Sr₂CdBr₆ [P3̄1m, no. 162] (1.5 GPa) was studied in SCAN+rVV10, where its computed Eg (direct) equals 3.513 eV.
Experimentally, CrTe (P63/mmc) has an ordered moment of 2.45 μB (NiAs type, for Cr). NiAs-type CrTe [P63/mmc] was studied in r²SCAN, where its density of states within about 0.2 eV of the Fermi energy equals 0.363 states/eV per atom, its DOS spin polarization near EF equals 99.83 % and its maximum atom-resolved spin moment equals 3.995 Bohr magnetons.
Tl₂Al₂SeTe₃ [P3m1, no. 156] was studied in r²SCAN+rVV10, where its mean atomic volume equals 32.0 Å3/atom.
LaYCu2Ga2 [P-3m1] was studied in PET-MAD-S 1.6 (machine-learned potential), where its mean atomic volume equals 20.7 Å3/atom.
Within HISS, SrCaY₂Au₄Zn₄ [C2/m, no. 12] (-2.4% equibiaxial strain in (001)) is found to have a strain energy of 8.066 meV/atom and a mean in-plane stress σ∥ (positive = tensile) of -2.227 GPa.
Within vdW-DF3-opt1, V₄C₃ [C2/m, no. 12] is found to have a computed energy gap of 0.00 eV.
ditungsten nitride (W₂N) [P6₃/mmc, no. 194] (+1.5% equibiaxial strain in (101̄0)) was studied in r²SCAN (remark: without LO-TO splitting), where its top zone-centre optical mode equals 548 cm⁻¹.
When unstrained CsNO3 (P31) is measured, the volume is 17.70 Å³/atom (diffraction). Within PET-MAD-S 1.6 (machine-learned potential), CsNO3 [Pmmn] (+2% biaxial strain in the (100) plane) is found to have a mean atomic volume of 18.1 Å3/atom.
hexagonal gadolinia [P3̄m1, no. 164] was studied in r²SCAN, where its frequency of the highest optical mode at Γ in the computed cell equals 582.7 cm⁻¹ and its maximum atom-resolved spin moment equals 6.906 Bohr magnetons.
In the lab, Ni3CuN (Pm-3m) shows a band gap of 0 eV (perovskite, a metal, no gap). antiperovskite Ni₃CuN was studied in LAK, where its computed energy gap equals 0.00 eV.
Cu₂AlSi [Fm3̄m, no. 225] was studied in PBEsol, where its formation energy equals 0.08 eV per atom.
PbLa₂SnO₆ [R3, no. 146] was studied in HSEsol+SOC, where its mean atomic volume equals 15.9 Å3/atom.
Within PET-OMat-S (machine-learned potential), Na2CrOCl5 [Cm] is found to have a lowest zone-centre optic mode frequency (negative when imaginary) of 15.71 cm⁻¹.
Al4TeSeS2 [R3m] was studied in PET-OMAD-S+D3(BJ) (machine-learned potential), where its mean atomic volume equals 23.1 Å3/atom.
LuNbS₄ [C2/c, no. 15] was studied in r²SCAN, where its theoretical density equals 5.223 g/cm^3, its mean nearest-neighbour (NN) spacing equals 2.435 Å, its unit-cell parameter a equals 7.760 Å, its unit-cell parameter b equals 13.34 Å, its lattice parameter c equals 6.103 Å and its conventional unit cell angle β equals 127.1 degrees.
Within r²SCAN, Ga₄Al₂N₅Sb [P3m1, no. 156] is found to have a theoretical density of 5.271 g/cm^3, a mean nearest-neighbour (NN) spacing of 1.994 Å, a unit-cell parameter a of 3.153 Å, a lattice parameter c of 19.20 Å and a mean N-site bond distance (CN = 4) of 1.934 Å.
IrNiSi₂ [Pmm2, no. 25] was studied in optB88-vdW, where its formation energy equals -0.41 eV per atom.
As measured, CuSbS2 (orthorhombic chalcostibite, Pnma) has a highest zone-centre phonon of 332 cm⁻¹ (film, Raman spectroscopy). Within PBEsol, chalcostibite copper antimony disulfide (4 GPa) (remark: without LO-TO splitting) is found to have a top zone-centre optical mode of 372 cm⁻¹.
Within r²SCAN, PoGa₂S₄ [I4/m, no. 87] (remark: without LO-TO splitting) is found to have a top zone-centre optical mode of 402 cm⁻¹.
CdCo₂P₂ [I4/mmm, no. 139] (+1.5% biaxial strain parallel to (100), zero out-of-plane strain) was studied in r²SCAN, where its density of states within about 0.2 eV of the Fermi energy equals 0.648 states/eV per atom, its strain energy equals 6.803 meV/atom and its mean in-plane stress σ∥ (positive = tensile) equals 5.135 GPa.
Within r²SCAN, NbIrTiAl [F-43m] (remark: not the ground state; without LO-TO splitting) is found to have a top zone-centre optical mode of 312 cm⁻¹.
Within HSEsol, AuRhCuZn [F4̄3m, no. 216] is found to have a computed energy gap of 0.00 eV.
Within PBEsol, Cu₂HgSiSe₄ [I4̄2m, no. 121] is found to have an elastic stiffness coefficient c44 of 34.48 GPa, an isotropic Poisson ratio (VRH) of 0.339, a longitudinal sound velocity vl (polycrystalline) of 4.034 km/s, a transverse acoustic velocity vT in polycrystalline form of 1.991 km/s and an elastic Debye temperature θD of 237.3 K.
BaCu₃ [R3̄m, no. 166] was studied in r²SCAN, where its phonon-induced electrical resistivity parallel to the basal plane at 300 K equals 15.52 μΩ-cm, its e-ph resistivity at 300 K (I ∥ c) equals 72.08 μΩ-cm, its electron-phonon mass enhancement parameter λ equals 0.299 and its electron mean free path at 300 K equals 9.308 nm.
Within HSEsol, ZrTiAgIn [P4mm] (on the lattice of ZrTiCuIn) is found to have a computed energy gap of 0.00 eV.
Within HSE06, Y2InCu3 [P4mm] (on the lattice of Y2AgCu3) is found to have a density of states within about 0.2 eV of the Fermi energy of 0.438 states/eV per atom.
Within PBEsol, Cd₃Hg₂S₄Te [Imm2, no. 44] (4 GPa) is found to have a mean atomic volume of 25.0 Å3/atom.
Fr₂MnI₄Cl₂ [I4/mmm, no. 139] was studied in MGGAC, where its maximum atom-resolved spin moment equals 3.631 Bohr magnetons.
BaMg₂Cu₂ [I4/mmm, no. 139] (-0.75% uniaxial strain parallel to [001]) was studied in SG4, where its density of states within about 0.2 eV of the Fermi energy equals 0.581 states/eV per atom, its strain energy equals 0.213 meV/atom and its uniaxial stress (+ tensile, − compressive) equals -0.251 GPa.
NbCu₅ [Cmmm, no. 65] was studied in PBEsol, where its mean atomic volume equals 12.5 Å3/atom.
Within r²SCAN, Ti₄AuAg [P4/mmm, no. 123] is found to have a formation energy of -0.22 eV per atom.
Within HISS, Nb3AlCN [P-3m1] is found to have a density of states within about 0.4 eV of the Fermi energy of 0.321 states/eV per atom.